Calculated properties

Formula	Space group	System	Method	Remark	Volume [Å³/atom]	measured
Ga3Al3N5P	Pmm2, orthorhombic	-	PBEsol	-	12.2	-
intermetallic RhCuAl6	P-6m2, hexagonal	-	PBEsol	-	15.2	-
cerium cobalt antimonide (CeCoSb2)	P4/nmm, tetragonal	parallel spin alignment	LDA	-	21.4	-
intermetallic CaPt2Au4	I4/mmm, tetragonal	under uniaxial strain of +2.4% in the [110] direction	r2SCAN	-	18.7	-
aluminum molybdenum oxide (Al6MoO12)	R-3, rhombohedral	-	PET-OMat-S (machine-learned potential)	-	9.3	-
iron nickel boride (Fe2NiB)	I-4, tetragonal	under uniaxial strain of +1% in the [001] direction	r2SCAN	-	9.7	-
manganese rhodium tungsten oxide (MnRh2WO8)	Cmmm, orthorhombic	-2.4% (100) biaxial strain	PBEsol	-	10.0	-
strontium hexaboride	Pm-3m, cubic	-	HSE06	-	10.5	-
intermetallic Zn4Cu3	I4/mmm, tetragonal	-	optPBE-vdW	-	13.6	-
Sc4PdCu2Ga	R-3m	+1% biaxial strain in the (11-20) plane	PET-OMAD-S (machine-learned potential)	-	17.4	-
Nb2Si2CGe3	Cmm2, orthorhombic	-	PBEsol	-	17.2	-
rock salt strontia	Fm-3m, cubic	-	AM05	-	17.0	volume = 17.01 Å³/atom (diffraction)
hcp Al	P63/mmc	-	r2SCAN	doubtful: the k-mesh, or the interpolation on it, may be too coarse	16.0	Al (Fm-3m): volume = 16.60 Å³/atom (diffraction)
hexagonal Ni3In	-	under uniaxial strain of -1.6% in the [0001] direction	HSE06	doubtful	13.1	-
intermetallic PdAuSn2	P-3m1, trigonal	pressurized to 2 GPa	SevenNet-l3i5 (machine-learned potential)	-	21.7	-
selenium	R-3m, rhombohedral	-	vdW-DF2	-	30.6	Se (P21/c): volume = 29.81 Å³/atom (299 K, diffraction)